Calculated properties

Compound  Space group  Case  observed  Method  Remark  Result
SmSn2O3Cl  P4/nmm  -  -  DFT-HSE06  4f levels left out  calculated lowest direct bandgap 2.52 eV
Y7H2O7F5  P-1  -  -  DFT-HSE06  -  calculated lowest direct bandgap 5.18 eV
MgIn2(P2S6)2  P2  -  -  DFT-HSE06  -  calculated lowest direct bandgap 2.36 eV; calculated energy gap including spin-orbit interaction 2.21 eV
cadmium beryllium selenide (CdBe2Se3)  Fdd2  -  -  DFT-HSE06  -  calculated lowest direct bandgap 3.38 eV; calculated energy gap including spin-orbit interaction 3.27 eV
Li2SrAl2O2N2  P4_2/m  -  -  DFT-HSE06  -  calculated lowest direct bandgap 5.00 eV
ZnGa2SiP4  I-42m  -  -  DFT-HSE06  -  calculated lowest direct bandgap 2.17 eV; calculated energy gap including spin-orbit interaction 2.15 eV; density ρ 3.75 g cm⁻³; E_hull (compound itself excluded from the hull) 2 meV per atom
Ba5In3HfTa3O18  C2/m  -  -  r2SCANh  -  calculated lowest direct bandgap 3.93 eV; density ρ 8.00 g cm⁻³; E_hull (compound itself excluded from the hull) 32 meV per atom
SiC  Pnnm  -  SiC (3C, F-43m): smallest direct gap = 5.8 eV (X5v-X1c critical point transition, assigned with band calculation, reflectivity); SiC (moissanite (hexagonal), P63mc): density = 3.2 g/cm³  DFT-HSE06  -  calculated lowest direct bandgap 3.75 eV; density ρ 3.20 g cm⁻³; E_hull (compound itself excluded from the hull) 41 meV per atom
GaAl3SbAs3  Pmm2  -  -  DFT-HSE06  -  calculated lowest direct bandgap 1.41 eV; calculated energy gap including spin-orbit interaction 1.33 eV; density ρ 4.24 g cm⁻³; E_hull (compound itself excluded from the hull) 39 meV per atom
barium mercury oxide (BaHgO2)  P6_3/mcm  -  -  DFT-HSE06  -  calculated lowest direct bandgap 3.79 eV; calculated energy gap including spin-orbit interaction 3.70 eV; density ρ 7.03 g cm⁻³; E_hull (compound itself excluded from the hull) 136 meV per atom
Cd3In3As2PSe3  Cm  -  -  DFT-HSE06  -  calculated lowest direct bandgap 0.93 eV; calculated energy gap including spin-orbit interaction 0.82 eV
KNaAgSbS4  I-4  -  -  DFT-HSE06  -  calculated lowest direct bandgap 2.57 eV; calculated energy gap including spin-orbit interaction 2.18 eV
CsRbLiPO4  Pnma  -  -  DFT-r2SCAN  -  calculated lowest direct bandgap 5.40 eV
Ca3BiBO3  P6_3/mmc  -  -  DFT-r2SCAN  -  calculated lowest direct bandgap 0.85 eV
PdHfF8  C2/c  -  -  DFT-HSE06  -  calculated lowest direct bandgap 3.71 eV; calculated energy gap including spin-orbit interaction 3.64 eV
Pb4ScNb3O13  R3m  -  -  DFT-HSE06  -  calculated lowest direct bandgap 3.22 eV
Rb2BaCa2ThO6  C2/m  -  -  HSEsol  -  calculated lowest direct bandgap 4.41 eV; density ρ 5.76 g cm⁻³; E_hull (compound itself excluded from the hull) 42 meV per atom
cadmium aluminum tin arsenide (CdAl2SnAs4)  I-4  -  -  DFT-HSE06  -  calculated lowest direct bandgap 1.21 eV
magnesium tantalate  P4_2/mnm  -  band gap = 4.28 eV (absorption edge in optical transmission)  DFT-HSE06  -  calculated lowest direct bandgap 4.48 eV; calculated energy gap including spin-orbit interaction 4.45 eV
copper chromate  Cmcm  -  -  DFT-HSE06  -  calculated lowest direct bandgap 3.09 eV
Ag8MnGa7O8SeS7  P1  -  -  DFT-HSE06  -  calculated lowest direct bandgap 0.96 eV
cerium holmium protactinium oxide (Ce2Ho3Pa3O16)  P-4m2  -  -  DFT-HSE06  4f levels left out  calculated lowest direct bandgap 3.56 eV
cadmium aluminate  R-3m  -  -  DFT-r2SCAN  -  calculated lowest direct bandgap 1.99 eV
La2O(O2)2  C2/m  no spin  -  DFT-r2SCAN  -  calculated lowest direct bandgap 3.87 eV